First-principles data

InSb [P42/mnm]
functional: DFT-PBEsol
remark: without LO-TO splitting
maximum zone-center phonon frequency (no LO-TO splitting): 188 cm^-1
lab value: InSb (zinc blende, F-43m): highest zone-centre phonon = 180 cm⁻¹ (Raman spectroscopy)

Sn [Cmce]
functional: CHGNet 0.3.0 (machine-learned potential)
remark: doubtful: it relaxed to a cell whose proportions differ from the given one's by over 8%
highest Γ-point phonon frequency of the simulation cell: 86.02 cm^-1

Ti3Pt3Ge2C [I-4m2]
functional: DFT-r2SCAN
remark: doubtful
static εr: 23.6

Cu2Sc2STe3 [C2], +1.5% biaxial strain in the (100) plane, other dimensions held
functional: optPBE-vdW
strain energy per atom: 3.374 meV atom⁻¹
mean in-plane stress (negative in compression): 1.550 GPa

MgCdSi2As4 [I-4], uniaxially strained by +2.4% along [110]
functional: DFT-r2SCAN
wavenumber of the lowest-lying optical phonon at the Brillouin zone centre (negative if imaginary): 65.35 cm^-1
ε∞ (isotropic average): 10.03
static refractive index n(0) averaged over directions: 3.166

InAl4N5 [I-4]
functional: DFT-PBEsol
remark: without LO-TO splitting
maximum zone-center phonon frequency (no LO-TO splitting): 702 cm^-1

KS8 [I-4m2]
functional: DFT-HSE06
electronic density of states near the Fermi level (within about 0.4 eV): 0.360 states/eV per atom

Sn3TeSe5 [R3], +1.5% equibiaxial strain in (0001)
functional: r2SCAN+rVV10+SOC
average volume per atom: 27.9 A^3/atom

MoIr5 [Cmmm], at 16 GPa
functional: DFT-r2SCAN
longest Ir–neighbour distance in the first coordination sphere: 2.776 Å
volume change: -3.947 %

HfTi3 [Cmcm]
functional: DFT-HSE06
electronic density of states near the Fermi level (within about 0.2 eV): 0.573 states/eV per atom

Y2AsO2 [I4/mmm]
functional: DFT-HSE06
electronic density of states near the Fermi level (within about 0.2 eV): 0.130 states/eV per atom

CmPd2 [Fd-3m]
functional: DFT (LDA)
remark: not the ground state
total magnetic moment per atom: 2.31 μ_B/atom